First-principles data

We ran optB86b-vdW on O3-lithium cobalt oxide (remark: without LO-TO splitting) and found that its highest zone-center phonon is 580 cm-1. Measurements on LiCoO2 (R-3m) find a highest zone-centre phonon of 595 cm⁻¹ (rhombohedral layered, Raman spectroscopy).
When 211 MAX phase AlTi2C is calculated with rev-vdW-DF2 (remark: without LO-TO splitting), the highest zone-center phonon is 649 cm-1.
When zinc-blende AlAs in F-43m is calculated with rVV10 (remark: without LO-TO splitting), the highest zone-center phonon is 341 cm-1. Experimentally, it has a highest zone-centre phonon of 363 cm⁻¹ (zinc blende, Raman).
We ran r2SCANh on tetragonal C12A7 (Ca12Al14O33) in I-4 (remark: without LO-TO splitting) and found that its highest zone-center phonon is 943 cm-1.
We ran r2SCAN+D4 on geikielite (magnesium titanate) in R-3 (remark: without LO-TO splitting) and found that its highest zone-center phonon is 722 cm-1. Experimentally, it has a highest zone-centre phonon of 714 cm⁻¹ (powder, 293 K, Raman spectroscopy).
We ran optB88-vdW on tellurobismuthite (bismuth telluride) (remark: without LO-TO splitting) and found that its highest zone-center phonon is 136 cm-1. As measured, it has a highest zone-centre phonon of 134 cm⁻¹ (tetradymite, Raman spectroscopy).
We ran r2SCAN-L on chalcopyrite ZnGeP2 in I-42d (remark: without LO-TO splitting) and found that its highest zone-center phonon is 386 cm-1. As measured, ZnGeP2 (I-42d) has a highest zone-centre phonon of 399 cm⁻¹ (optical phonon spectroscopy).
When rock-salt KCl in Fm-3m is calculated with optB88-vdW (remark: without LO-TO splitting), the highest zone-center phonon is 152 cm-1. Experimentally, it has a highest zone-centre phonon of 145.4 cm⁻¹.
We ran r2SCAN-L on wurtzite cadmium sulfide in P63mc (remark: without LO-TO splitting) and found that its highest zone-center phonon is 288 cm-1. Experimentally, CdS (F-43m) has a highest zone-centre phonon of 246 cm⁻¹ (film, 4.1 nm, 100 K, in situ resonant Raman).
We ran revPBE on rock salt calcium selenide (remark: without LO-TO splitting) and found that its highest zone-center phonon is 159 cm-1. Measurements on it find a highest zone-centre phonon of 168 cm⁻¹ (single crystal, infrared reflection).
We ran vdW-DF3-opt2 on cubic strontium fluoride (remark: without LO-TO splitting) and found that its highest zone-center phonon is 288 cm-1. In experiments on it, the highest zone-centre phonon is 383 cm⁻¹ (fluorite, 300 K).
When BaMnO3 in P63mc is calculated with GGA-PBE (remark: without LO-TO splitting), the highest zone-center phonon is 645 cm-1. Experiment gives it a highest zone-centre phonon of 660 cm⁻¹ (single crystal, 295 K, Raman).